Calculated properties

Formula & Symmetry & Case & Theory & Atomic volume [Å^3/atom] & experiment \\
\hline
Mg2CdI6 & C2/m & - & rev-vdW-DF2 & 35.0 & - \\
SrMoS$_{3}$ & Pm-3m & - & WC & 21.0 & - \\
CeIrGe$_{3}$ & I4mm & - & SevenNet-0 (machine-learned potential) & 19.8 & - \\
Pt9AuSn2 & P4/mmm & +2% biaxial strain in the (001) plane & HSEsol & 15.7 & - \\
AgCuZnSnSe$_{4}$ & C2 & I-4 atomic arrangement & r²SCAN & 24.7 & - \\
tetragonal yttrium disilicide & - & - & TM & 18.6 & YSi2 (P6/mmm): volume = 17.53 Å³/atom (diffraction) \\
MgHgZn2TeSe3 & Cm & +1.5% biaxial strain in the (001) plane & PET-OMat-S (machine-learned potential) & 27.9 & - \\
CdBe$_{3}$S$_{3}$Se & Pmm2 & - & HSE06 & 17.4 & - \\
HfRh2Cu & P4/mmm & - & mBEEF & 14.3 & - \\
ordered In$_{0.25}$Ga$_{0.75}$Sb$_{0.5}$As$_{0.5}$ & P3m1 & uniaxial strain ε = +3.6% along [1-100] & r²SCAN & 27.8 & - \\
LaCuZnGe2 & I-4m2 & - & r²SCAN+SOC & 18.8 & - \\
ScVTa$_{2}$O$_{8}$ & P2 & (001) biaxial strain, ε = +1.5% & PET-OMat-S (machine-learned potential) & 11.9 & - \\
NaLa2TaO6 & P21/c & - & PET-OMat-S (machine-learned potential) & 14.3 & - \\
C$_{2}$H$_{18}$CdN$_{2}$O$_{12}$S$_{2}$ & P-1 & - & rVV10 & 9.1 & volume = 9.09 Å³/atom (293 K, diffraction) \\
ordered In$_{0.6}$Al$_{0.4}$P$_{0.4}$Sb$_{0.6}$ & R3m & uniaxial strain ε = +1.2% along [1-100] & SOGGA & 28.5 & - \\
Ga$_{4}$Al$_{3}$PAs$_{6}$ & R3m & - & SevenNet-l3i5+D3(BJ) (machine-learned potential) & 22.4 & - \\